Sr2SeF2 (I4/mmm)
functional: GGA-PBEsol
remark: without LO-TO splitting
ω_max(Γ): 318 cm-1

CuTi (Pmma, No. 51)
functional: GGA-PBEsol
E_form: -0.1 eV atom⁻¹
measured: CuTi (P4/nmm): formation enthalpy -22.25 kJ/mol (calorimetry)

SiGeO₄ (Cc, No. 9), biaxial ε∥ = +0.8%, (001) plane
functional: r²SCAN
remark: without LO-TO splitting
ω_max(Γ): 1119 cm-1

delafossite silver indium oxide, [112̄0] axis strained uniaxially by -1%
functional: DFT-LDA
average volume per atom: 14 Å³ per atom
measured: unstrained AgInO2 (R-3m): volume 14.63 Å³/atom (diffraction)

Al₂BP₃ (P3m1, No. 156), [0001] axis strained uniaxially by +1%
functional: HSE
computed lowest direct bandgap: 2.147 eV

hcp Al (P63/mmc)
functional: SCAN+rVV10
average volume per atom: 16 Å³ per atom
measured: Al (Fm-3m): volume 16.41 Å³/atom (diffraction)

MgHg₃S₄ (P4̄3m, No. 215)
functional: r²SCAN
electron effective mass: 0.10 m_e

CuK₄RbO₂Te (P4/mmm, No. 123)
functional: r²SCAN
remark: doubtful
harmonic mean of the directional hole effective masses: 3.353 m_e